{"formula": "Hg₂Cd₂SeTe₃", "sg": "No. 160", "case": "+0.75% (0001) biaxial strain", "xc": "r2SCAN", "volume [Å³/atom]": 34.1}
{"formula": "Rb₆OBr₄", "sg": "No. 167", "xc": "PBEsol", "volume [Å³/atom]": 36.2, "experimental value": "volume 36.95 Å³/atom (diffraction)"}
{"formula": "purple plague (Al₂Au)", "case": "under 8 GPa", "xc": "EAM (force field)", "volume [Å³/atom]": 18.0, "experimental value": "Al2Au (Fm-3m) at ambient pressure: volume 18.00 Å³/atom (diffraction)"}
{"formula": "B₄N₃P", "sg": "No. 156", "xc": "PBEsol", "volume [Å³/atom]": 7.1}
{"formula": "SiO2", "sg": "P6422", "case": "-1.6% biaxial strain in the (0001) plane", "xc": "r²SCAN+rVV10", "volume [Å³/atom]": 13.4, "experimental value": "unstrained SiO2 (P6222): volume 13.23 Å³/atom (diffraction)"}
{"formula": "AlLaGe", "sg": "No. 109", "case": "uniaxial [110] strain of -0.75%", "xc": "PET-OMat-S (machine-learned potential)", "volume [Å³/atom]": 23.5, "experimental value": "unstrained AlLaGe (I41md): volume 23.23 Å³/atom (diffraction)"}
{"formula": "NiVF", "sg": "No. 160", "case": "-2.25% (0001) biaxial strain", "xc": "PBE", "volume [Å³/atom]": 11.2}
{"formula": "InAu", "sg": "No. 221", "xc": "PBE", "volume [Å³/atom]": 21.5}
{"formula": "Sc2PCl3", "sg": "P4/mmm", "xc": "PBE", "volume [Å³/atom]": 22.9}
{"formula": "gray tin (Sn)", "xc": "PW91", "volume [Å³/atom]": 36.4, "experimental value": "volume 34.19 Å³/atom (diffraction)"}
{"formula": "GaIn₄AsSb₄", "sg": "No. 166", "case": "under 2 GPa", "xc": "r2SCAN", "volume [Å³/atom]": 25.4}
{"formula": "PbPt₆Sb", "sg": "No. 123", "xc": "MACE-MPA-0 (machine-learned potential)", "volume [Å³/atom]": 17.4}
{"formula": "Ge2SnTiO6", "sg": "P4/mmm", "xc": "MACE-MPA-0 (machine-learned potential)", "volume [Å³/atom]": 12.5}
{"formula": "Ge₂Sn₂Se₃S", "sg": "No. 139", "case": "under 1 GPa", "xc": "PET-OMAD-S (machine-learned potential)", "volume [Å³/atom]": 23.0}
{"formula": "Al₄GaSb₅", "sg": "No. 160", "case": "+0.75% (0001) biaxial strain", "xc": "PBE", "volume [Å³/atom]": 30.6}
{"formula": "Rb2Mn8O17", "sg": "C2/m", "xc": "PBE+U", "volume [Å³/atom]": 13.2}